Q: What does PBEsol give for trigonal InAl2AsBi2 in P3m1, No. 156 (remark: without LO-TO splitting)?
A: The highest zone-center phonon frequency is 295 cm-1.

Q: What does HSE06 give for La2Rh2Ag in P2/m (+1.2% biaxial strain in the (001) plane)?
A: The density of states within about 0.2 eV of the Fermi level is 0.453 states/eV per atom.

Q: What does PBEsol give for tetragonal BaMgSb in I4/mmm, No. 139?
A: The lowest optical phonon at the zone centre (negative if imaginary) is 52.19 cm⁻¹.

Q: What does r²SCAN give for trigonal CdZn2Se2Te in P3m1, No. 156?
A: The formation energy is -0.66 eV/atom.

Q: What does PET-OMat-S (machine-learned potential) give for cubic MoV in Pm-3m, No. 221?
A: The longitudinal speed of sound in a polycrystal is 5.780 km/s, the transverse speed of sound in a polycrystal is 2.370 km/s and the elastic Debye temperature is 327.8 K.

Task: estimate the MEAM (force field) result for cubic Co3Ni in Pm-3m, No. 221 (at 3 GPa) (remark: without LO-TO splitting).
Answer: highest zone-center phonon frequency 289 cm-1

Q: What does HSE06 give for Mg2CdZnO4 in P-4m2 (-1% uniaxial strain along [001])?
A: The computed smallest direct gap is 2.938 eV.

Task: estimate the BEEF-vdW result for trigonal HfPt2S4Se2 in P-3m1, No. 164 (remark: doubtful: it relaxed to a cell whose proportions differ from the given one's by over 8%).
Answer: hole mass (harmonic mean over directions) 1.815 m_e, shear modulus (Hill average) 16.33 GPa, Young's modulus (Hill average) 40.63 GPa, elastic constant C11 128.3 GPa and elastic constant C12 31.52 GPa

Task: estimate the PET-OMAD-S (machine-learned potential) result for cubic NbIrSn in F-43m, No. 216.
Answer: volume 19.6 Å³/atom

Task: estimate the PBEsol result for hexagonal scandium monotelluride (ScTe) in P6_3/mmc, No. 194 (at 1.5 GPa).
Answer: density of states within about 0.2 eV of the Fermi level 0.531 states/eV per atom

Q: What does r2SCAN+rVV10+SOC give for rhombohedral Ga4Al3Sb4As3 in R3m, No. 160 (remark: doubtful: it includes the strain energy of another functional's geometry)?
A: The formation energy is -0.32 eV/atom.

Task: estimate the r²SCAN result for cubic calcium ferrate(IV).
Answer: net magnetic moment 0.73 μB/atom

Task: estimate the PBEsol result for trigonal LiSrCuF6 in P312, No. 149 (remark: without LO-TO splitting).
Answer: highest zone-center phonon frequency 496 cm-1

Q: What does r²SCAN give for Ti2PdNi3Al2 in P-4m2?
A: The lattice constant a is 4.198 Å, the lattice constant c is 5.970 Å, the density is 6.821 g/cm³ and the mean distance to the nearest neighbour is 2.552 Å.

Q: What does PET-OMat-S (machine-learned potential) give for hexagonal TiCo5 in P-62m, No. 189?
A: The shear modulus (Hill average) is 72.53 GPa, the Young's modulus (Hill average) is 190.2 GPa, the elastic constant C11 is 264.4 GPa, the elastic constant C12 is 138.8 GPa, the elastic constant C13 is 95.18 GPa and the elastic constant C33 is 320.4 GPa.

Q: What does PET-OMAD-S (machine-learned potential) give for tetragonal PdIn3Zn4 in P4/mmm, No. 123 (remark: doubtful: it relaxed to a cell whose proportions differ from the given one's by over 8%)?
A: The lowest optical phonon at the zone centre (negative if imaginary) is -30.85 cm⁻¹.

Task: estimate the PBEsol result for rhombohedral ordered CdSe0.75Te0.25 in R-3m, No. 166.
Answer: formation energy -0.42 eV/atom

Task: estimate the r2SCAN+D3(BJ) result for monoclinic Ga2Al2TeSe5 in Cm, No. 8.
Answer: mean distance from Se to its 3 nearest neighbours 2.516 Å and mean distance from Te to its 3 nearest neighbours 2.624 Å

Task: estimate the HSE06 result for Pt2Rh in P-3m1.
Answer: computed band gap 0.00 eV

Task: estimate the PBEsol+SOC result for orthorhombic FeCd2 in Cmcm, No. 63.
Answer: density of states within about 0.2 eV of the Fermi level 0.538 states/eV per atom, largest spin moment on one atom 2.627 μB and largest orbital moment on one atom, in size 0.078 μB

Q: What does PBEsol+SOC give for trigonal Th2NAsO in P3m1, No. 156?
A: The computed smallest direct gap is 0.892 eV.

Q: What does HSE12 give for monoclinic GaAl2NAs2 in Cm, No. 8?
A: The computed band gap is 0.00 eV.

Experiment gives unstrained CaTe (Fm-3m) a volume of 31.93 Å³/atom (diffraction).
Q: What does PBEsol+D3(BJ) give for rock-salt calcium monotelluride in Fm-3m, No. 225 (-2.4% (001) biaxial strain)?
A: The volume is 28.5 Å³/atom.

In experiments on unstrained NbFeSb (F-43m), the band gap is 0.51 eV (at an unstated temperature, from high-temperature transport measurements).
Task: estimate the GW (G0W0@HSE06) result for half-Heusler niobium iron antimonide ((001) plane strained biaxially by -3%, remaining dimensions unchanged).
Answer: computed band gap 0.28 eV